DFT results

Compound	Symmetry	Functional	Result	expt.
AgFeS₂	No. 122	DFT-r2SCAN	antiferromagnetic-to-paramagnetic transition temperature 858 K; magnetic transition temperature (MFA) 1340 K; Curie-Weiss temperature θCW -1310 K; spin wave (SW) bandwidth WSW 168 meV; maximum spin-wave velocity 68 km/s; spin-wave velocity along the slowest direction 48 km/s	-
CsAuCl2	P63/mmc	r²SCAN+rVV10 shifted to the HSE06 gap	direct optical absorption onset E_onset at 1 μm⁻¹ 5.50 eV; theoretical absorption onset relative to the band gap 0.52 eV; direct optical absorption onset E_onset at 10 μm⁻¹ 6.18 eV; α_dir(589 nm) 0.00 per μm; limiting efficiency of a 0.5-micrometre-thick solar cell based on the direct absorption spectrum 0.0 %	-
Ba2MnSe3	Cmcm	DFT-HSE06	theoretical Eg^dir 2.51 eV	-
Sr3AlV2O9	P-3m1	r²SCAN+U	heat of formation -3.0 eV/atom	-
Rb₄MgF₆	No. 167	DFT-r2SCAN	mean atoms-in-molecules (AIM) basin volume for Rb 25.5 Å³; mean atoms-in-molecules (AIM) basin volume for Mg 4.6 Å³; mean atoms-in-molecules (AIM) basin volume for F 16.2 Å³	-
Sc2ZrGa4	Immm	DFT-r2SCAN	volume per atom 19 Å³ per atom	-
C₅H₉N₃S	No. 2	DFT-HSE06	theoretical Eg^dir 3.62 eV; theoretical energy gap including spin-orbit interaction 3.50 eV	-
Na₃Ce₂TiSe₆	No. 12	r²SCAN+rVV10 shifted to the HSE06 gap	theoretical absorption onset relative to the band gap 0.14 eV; direct optical absorption onset E_onset at 10 μm⁻¹ 2.41 eV; α_dir(589 nm) 0.00 per μm; limiting efficiency of a 0.5-micrometre-thick solar cell based on the direct absorption spectrum 14.0 %	-
K₃CeSc₃Se₈	No. 166	r²SCAN+rVV10	volume per atom 28 Å³ per atom	-
Li₄CuPu₃S₈	No. 166	DFT-r2SCAN	Cu 3d electron count per atom (filled states) 9.7; mean energy of the filled copper 3d states measured from the Fermi level -1.74 eV; Pu 6d electron count per atom (filled states) 2.3; Pu 5f electron count per atom (filled states) 5.1; mean energy of the filled plutonium 5f states measured from the Fermi level -1.43 eV; S 3p electron count per atom (filled states) 4.7	-
La₄RhZn	No. 216	DFT-r2SCAN	single-crystal elastic constant C11 65.9 GPa; single-crystal elastic constant C12 37.4 GPa; single-crystal elastic constant C44 17.3 GPa	-
Mg₂FeIrO₆	No. 146	r²SCAN+U	theoretical insulating-spin bandgap 1.68 eV	-
CaNiGa3	I4mm	DFT-r2SCAN	Ni 3d electron count per atom (filled states) 8.9; mean energy of the filled nickel 3d states measured from the Fermi level -1.86 eV; Ga 4s electron count per atom (filled states) 1.2; mean energy of the filled gallium 4s states measured from the Fermi level -6.28 eV; Ga 4p electron count per atom (filled states) 2.4; mean energy of the filled gallium 4p states measured from the Fermi level -3.11 eV	-
Ta₂InB	No. 194	DFT-r2SCAN	single-crystal elastic constant C11 307 GPa; single-crystal elastic constant C12 103 GPa; single-crystal elastic constant C13 105 GPa; single-crystal elastic constant C33 286 GPa; single-crystal elastic constant C44 121 GPa	-
Sr₅Mn₂N₆	No. 15	DFT-r2SCAN	shear modulus 40.5 GPa; Young's modulus of elasticity 104 GPa; ν 0.28; calculated density 4.75 g cm⁻³; K 79.5 GPa; elastic anisotropy (universal index) 0.35	-
Ba2ScPt7As3	I-4m2	DFT-r2SCAN	reflection dip wavelength λ_dip 520 nm; reflectivity at the dip 41 %	-
YCuGe	No. 194	DFT-r2SCAN	mean atoms-in-molecules (AIM) basin volume for Y 15.6 Å³; mean atoms-in-molecules (AIM) basin volume for Cu 17.1 Å³; mean atoms-in-molecules (AIM) basin volume for Ge 24.7 Å³	-
Ta₃NbC₂As₂	No. 156	DFT-r2SCAN	bulk modulus K 228 GPa	-
AgAuTe₂	No. 123	DFT-r2SCAN	Ag-4d N(EF) per eV per Ag atom 0.16; Au-5d N(EF) per eV per Au atom 0.17; Te-5s N(EF) per eV per Te atom 0.014; Te-5p N(EF) per eV per Te atom 0.71	-
Ca₂As	No. 225	r²SCAN+rVV10	unscreened intraband plasma energy 3.44 eV; ħω of the lowest plasmon 1.16 eV; interband transition threshold 1.34 eV; width of the transparency window above the plasmon 0.18 eV; solar absorptance αs (opaque) 69 %; daylight transmission at 10 nm thickness 70 %	-
Sc₂IrIn	No. 123	DFT-r2SCAN	unsigned quadrupole coupling constant (QCC) of In 147 MHz; highest NQR transition frequency for In 24.4 MHz	-
Rb₃CaCd₂F₉	No. 164	DFT-r2SCAN	electron effective mass in the ab plane 0.51 mₑ; c-axis electron effective mass 0.59 mₑ	-
Fe₂SbCl₈	No. 12	r²SCAN+U+rVV10	main component Vzz of the EFG tensor at Fe 9.97 ×10²¹ V/m²; EFG asymmetry parameter η at the Fe site 0.66; main component Vzz of the EFG tensor at Sb -5.98 ×10²¹ V/m²; EFG asymmetry parameter η at the Sb site 0.19; unsigned quadrupole coupling constant (QCC) of Sb 78.5 MHz; highest NQR transition frequency for Sb 23.4 MHz	-
Y₃Co₄Ge₄	No. 71	DFT-r2SCAN	plasma energy 2.80 eV; Fermi-surface rms average of vF 2.88 ×10⁵ m/s; ρ0 × λ 19.8 ×10⁻¹⁶ Ω m²; lowest plasma frequency ωp 2.11 eV; maximum Drude plasma frequency 3.09 eV; ρλ along the most favorable axis 15.9 ×10⁻¹⁶ Ω m²	-
C₆H₄O₄N₂·2H₂O	No. 2	r²SCAN+rVV10	volume per atom 8 Å³ per atom	volume = 9.38 Å³/atom (293 K, diffraction)
C₁₄H₁₈O₈	No. 4	r²SCAN+rVV10 shifted to the HSE06 gap	refractive index along the b axis at 589 nm 1.57; 589 nm refractive index for polarization 7° off the c-axis 1.60; index of refraction at 589 nm approximately perpendicular to the bc-plane 1.64	-
K₃SeF₇	No. 127	DFT-r2SCAN	electron effective mass in the ab plane 14 mₑ; c-axis electron effective mass 1.2 mₑ	-
CaMgAu₂Ga₂	No. 164	DFT-r2SCAN	Ca-3d N(EF) per eV per Ca atom 0.35; Au-5d N(EF) per eV per Au atom 0.075; Ga-4s N(EF) per eV per Ga atom 0.039; Ga-4p N(EF) per eV per Ga atom 0.59	-
ScAgAl	No. 194	DFT-r2SCAN	unscreened intraband plasma energy 5.08 eV; lowest bare plasma energy over all polarisations 4.07 eV; ħω of the lowest plasmon 6.56 eV; −ε′/ε″ (633 nm) 0.57; solar absorptance αs (opaque) 43 %; daylight transmission at 10 nm thickness 42 %	-
CaPt₄P₂	No. 136	DFT-r2SCAN	heat of formation -0.8 eV/atom	-
Ba₂CoIr₃O₁₂	No. 12	r²SCAN+U	mean atoms-in-molecules (AIM) basin volume for Ba 26.6 Å³; mean atoms-in-molecules (AIM) basin volume for Co 6.6 Å³; mean atoms-in-molecules (AIM) basin volume for Ir 11.0 Å³; mean atoms-in-molecules (AIM) basin volume for O 12.3 Å³	-
RbK₄H₅	No. 12	r²SCAN with spin–orbit coupling	valence-band spin splitting Δv 0.00 meV; valence-band spin-splitting coefficient α 0.00 eV Å; spin-orbit-induced spin splitting in the conduction band 0.00 meV; spin-splitting coefficient αCB 0.00 eV Å	-